Calculated properties

Formula; Symmetry; Method; Volume [Å³ per atom]; observed
In₂AlGaAs₃Sb; Pmm2; LDA; 26.2; -
wurtzite aluminium nitride; P6₃mc; PET-MAD-S 1.6+D3(BJ) (machine-learned potential); 10.3; volume = 10.43 Å³/atom (diffraction)
KAlTe₂; I4/mcm; GGA-PBEsol; 31.2; -
Ga3InN4; Cm; GGA-PBEsol; 12.3; -
Zr₆CoAlGa; P6̄; GGA-PBEsol; 19.3; -
fluorite magnesium difluoride; Fm3̄m; MACE-MPA-0 (machine-learned potential); 10.2; MgF2 (P42/mnm): volume = 10.73 Å³/atom (diffraction)
sodium hydride; Fm3̄m; r²SCAN; 13.8; volume = 14.53 Å³/atom (diffraction)
hexagonal Laves phase CaMg₂; -; GGA-PBEsol; 27.6; volume = 28.62 Å³/atom (diffraction)